CdGaAlSe₃Te (P1, #1) | r²SCAN | theoretical band gap: 2.13 eV
LiBiSSe (R3m, #160) | GW (G0W0@r2SCAN) | theoretical band gap: 1.94 eV
MgCd2Zn4O7 (Cm), +1% biaxial strain in the (001) plane, other dimensions held | r2SCAN+SOC | theoretical band gap: 1.16 eV
wolframite-type MgMoO₄, ε_biax = -1.2% in the (001) plane | r2SCAN+rVV10 | theoretical band gap: 2.90 eV; vs experiment: MgMoO4 (C2/m): optical gap = 4.97 eV (the energy at which the edge's Urbach tails converge, from 100 to 500 K, by optical absorption, on a single crystal)
Sr₅Mg (R32, #155) | HSE12 | theoretical band gap: 0.00 eV
Ca₃PN₃ (P4/mmm, #123), at the lattice parameters of Ca₃BN₃ | HSE06 | theoretical band gap: 0.00 eV
FeSi (Pm-3m), +3% biaxial strain in the (001) plane | TPSS | theoretical band gap: 0.00 eV; vs experiment: unstrained FeSi (cubic, P213): band gap = 0.06 eV (approximate, below 100 K; gap closes at higher temperature)
rhombohedral KIO₃ | PBEsol | theoretical band gap: 2.16 eV; vs experiment: KIO3 (P1): optical gap = 4.02 eV (single crystal, 298 K, optical absorption edge)
CdTiO₃ (Cmc2₁, #36), at the lattice parameters of ZnTiO₃ | HSE06 | theoretical band gap: 3.88 eV; vs experiment: unstrained CdTiO3 (phase not stated): band gap = 2.8 eV
TiNb₂RuN₄ (Pmm2, #25) | HSE06 | theoretical band gap: 0.00 eV
wurtzite BeS (P63mc) | HSE06 | theoretical band gap: 4.66 eV; vs experiment: BeS (F-43m): band gap = 5.5 eV
Ba₂TlNbO₆ (Fm3̄m, #225) | LDA (VWN) | theoretical band gap: 2.34 eV
Ta3Cu2 (I4/mmm), at 4 GPa | HSEsol | theoretical band gap: 0.00 eV
ZrSnS4 (P3m1), 2 + 2 superlattice | HSE06+D3(BJ) | theoretical band gap: 1.84 eV
SnGe₂C (R3m, #160) | HSE06 | theoretical band gap: 0.00 eV
Be3HgTe4 (P-43m) | PBEsol | theoretical band gap: 0.97 eV
Cs2Na3H5 (C2/m) | DD-RSH-CAM | theoretical band gap: 5.28 eV
Li2RaGeSe4 (I-42m) | HSE06 | theoretical band gap: 2.45 eV
AgInCl₄ (I4̄, #82) | HSE06 (remark: doubtful: it relaxed to a cell whose proportions differ from the given one's by over 8%) | theoretical band gap: 4.32 eV
YTi₂N₃ (P3̄m1, #164), at the lattice parameters of YHf₂N₃ | HISS | theoretical band gap: 0.00 eV
ordered GaP₀.₂₅As₀.₇₅ (I4̄2m, #121), at the lattice parameters of Al₄PAs₃ | ωB97X | theoretical band gap: 5.61 eV; vs experiment: GaP0.25As0.75 (alloy, F-43m): band gap = 1.72 eV (film, photoluminescence)
Nb4Cu (Fmmm), on the lattice of Nb4Au | LDA | theoretical band gap: 0.00 eV
TaNbN2 (Amm2) | r²SCAN | theoretical band gap: 0.00 eV
Pb3SiGe4 (R3m) | HLE17 | theoretical band gap: 0.00 eV